Simulation summary

2H-tantalum disulphide, at a pressure of 3 GPa | PBE+D3(BJ) (remark: without LO-TO splitting) | top optical phonon: 410 cm-1; vs experiment: TaS2 (2H, P63/mmc) at ambient pressure: highest zone-centre phonon = 404 cm⁻¹ (single crystal, 300 K, Raman spectroscopy)
Al2O3 (aluminum(III) oxide) (space group R3m), ε_biax = +1.5% in the (0001) plane, all other strains zero | GGA-PBEsol (remark: without LO-TO splitting) | top optical phonon: 780 cm-1; vs experiment: unstrained Al2O3 (corundum, R-3c): highest zone-centre phonon = 751 cm⁻¹ (ceramic, Raman backscattering)
CoAl3 (space group Pm-3m), -1.5% uniaxial strain along [111] | GGA-PBE (remark: without LO-TO splitting) | top optical phonon: 414 cm-1
ZrWC (space group P3m1) | SevenNet-0 (machine-learned potential) (remark: without LO-TO splitting) | top optical phonon: 536 cm-1
cubic Laves phase ScCo2 | SevenNet-l3i5 (machine-learned potential) (remark: without LO-TO splitting) | top optical phonon: 257 cm-1
CsHgSb (space group P6_3/mmc) | SevenNet-l3i5+D3(BJ) (machine-learned potential) (remark: without LO-TO splitting) | top optical phonon: 117 cm-1
CsLaS2 (space group R-3m) | GGA-PBEsol (remark: without LO-TO splitting) | top optical phonon: 239 cm-1
LiNaO (space group P4/nmm), under biaxial strain of -0.8% in the (001) plane | GGA-PBEsol (remark: without LO-TO splitting) | top optical phonon: 594 cm-1